DFT results

KNaFeF4 in I4mm (at 3 GPa) was studied in vdW-DF2, where its highest spin magnetic moment among all atomic sites equals 3.515 μ_B.
NaGdTi2O6 in I-42m was studied in HSE06, where its highest spin magnetic moment among all atomic sites equals 6.847 μ_B.
LiCaCrF6 in P-31c (ferromagnetically ordered) was studied in HSE06, where its highest spin magnetic moment among all atomic sites equals 2.877 μ_B.
Within PBE+U, Fe2Mo2O7 in Fdd2 is found to have a highest spin magnetic moment among all atomic sites of 3.720 μ_B.
Within r2SCAN, KSrVO4 in P212121 is found to have a highest spin magnetic moment among all atomic sites of 0.000 μ_B.
Within PBE, Co2Cu7P3 in P-3c1 is found to have a highest spin magnetic moment among all atomic sites of 0.000 μ_B.
Within PBE, Lu3Co3Ga8 in Immm is found to have a highest spin magnetic moment among all atomic sites of 0.000 μ_B.
Cd4MnSe5 in R3m (at 2 GPa) was studied in PBEsol, where its highest spin magnetic moment among all atomic sites equals 4.261 μ_B.
Within PBE+U, MnCo3Fe8O16 in P-4m2 is found to have a highest spin magnetic moment among all atomic sites of 4.480 μ_B.
WCrO3F2 in P21/m was studied in r2SCAN, where its highest spin magnetic moment among all atomic sites equals 3.690 μ_B.
Ca2NiWO6 in I4/m (using the Sr2NiWO6 cell parameters) was studied in r2SCAN, where its highest spin magnetic moment among all atomic sites equals 1.692 μ_B. Experiment gives unstrained Ca2NiWO6 (P21/c) an ordered moment of 1.94 μB (for Ni, 10 K, neutron powder diffraction).
Within r2SCAN, Cr2S3 in R-3 is found to have a highest spin magnetic moment among all atomic sites of 2.458 μ_B. When it is measured, the ordered moment is 1.36 μB (β, for Cr, 4.2 K, Cr II site).
Within LDA, MnP-type FeP in Pnma is found to have a highest spin magnetic moment among all atomic sites of 0.611 μ_B. In experiments on FeP (Pnma), the ordered moment is 0.37 μB (MnP-type orthorhombic, helimagnetic, for Fe, neutron diffraction).
Na2Cr3TaO8 in R-3m was studied in PBE+U, where its highest spin magnetic moment among all atomic sites equals 2.990 μ_B.
Within LDA, GdOBr in P4/nmm (-2% biaxial strain in the (001) plane) is found to have a highest spin magnetic moment among all atomic sites of 6.873 μ_B.
CsNiCl3 in P63/mmc was studied in HSEsol, where its highest spin magnetic moment among all atomic sites equals 1.612 μ_B. Experiment gives it an ordered moment of 1.1 μB (for Ni, neutron diffraction).
CrTeO4F in C2/c was studied in PBE+U, where its highest spin magnetic moment among all atomic sites equals 2.900 μ_B.
Within optB88-vdW, cobalt blue (CoAl2O4) is found to have a highest spin magnetic moment among all atomic sites of 2.543 μ_B. Experimentally, it has an ordered moment of 1.9 μB (spinel, for Co, collinear, along [001]).
Within HSE06, PbTiN2 in P-6m2 is found to have a highest spin magnetic moment among all atomic sites of 0.996 μ_B.
Within PBE+U, Pb3MnNb2O9 in Cm is found to have a highest spin magnetic moment among all atomic sites of 4.600 μ_B.
Li4Co3OF8 in Cm (+1% biaxial strain in the (100) plane) was studied in PBEsol, where its highest spin magnetic moment among all atomic sites equals 2.540 μ_B, its E_strain equals 0.986 meV/atom and its average of the two in-plane principal stresses (tension taken as positive) equals 1.647 GPa.
NaFeO2 in C2/m was studied in PBE, where its highest spin magnetic moment among all atomic sites equals 3.802 μ_B. Experiment gives NaFeO2 (β, Pna21) an ordered moment of 4.2 μB (for Fe, 290 K).
Within WC, a 2D sheet of MnPS3 (remark: not the ground state) is found to have a highest spin magnetic moment among all atomic sites of 4.039 μ_B.
CsLiMnO3 in Cmcm was studied in PBE+U, where its highest spin magnetic moment among all atomic sites equals 2.960 μ_B.
Sr3Fe2O5Br2 in I4/mmm was studied in HSE06 (remark: not the ground state), where its highest spin magnetic moment among all atomic sites equals 3.923 μ_B. Measurements on Sr3Fe2O5Br2 (I4/mmm) find an ordered moment of 4.08 μB (for Fe, 4 K, neutron powder diffraction).
Within rev-vdW-DF2, Ru3HgC in Pm-3m ([110] axis strained by -3%, remaining dimensions unchanged) (remark: doubtful) is found to have a highest spin magnetic moment among all atomic sites of 0.000 μ_B.
Y2Mn2O7 in Fd-3m (ferromagnetically ordered) was studied in HSE03, where its highest spin magnetic moment among all atomic sites equals 3.022 μ_B.
BiMnCrO6 in P42nm was studied in PBE+U, where its highest spin magnetic moment among all atomic sites equals 3.060 μ_B.
Within PBEsol, HgMnSSe in Cm (+1.5% isotropic strain within the (001) plane) is found to have a highest spin magnetic moment among all atomic sites of 4.095 μ_B, an E_strain of 2.339 meV/atom and an average of the two in-plane principal stresses (tension taken as positive) of 1.096 GPa.
Within PBE, Ti3ReS8 in P-6m2 (using the Mo3ReS8 cell parameters) is found to have a highest spin magnetic moment among all atomic sites of 0.000 μ_B.
A sheet of GdLaBr6 was studied in r2SCAN, where its highest spin magnetic moment among all atomic sites equals 6.765 μ_B.
Within PBE, AgCrHfS4 in P2/m (ε_[100] = -0.8%, uniaxial) is found to have a highest spin magnetic moment among all atomic sites of 3.157 μ_B.